CsYMnBr6(11-20) in P312, No. 149, t_film = 3.5 Å / DFT (r2SCAN) / magnetic moment per atom: 0.56 μB/atom
Fe5Co4Ni in P4/m, No. 83 / TPSS / magnetic moment per atom: 2.14 μB/atom [observed: Fe5Co4Ni (alloy, Im-3m): saturation moment per atom = 2.126 μB (300 K, VSM saturation at room temperature)]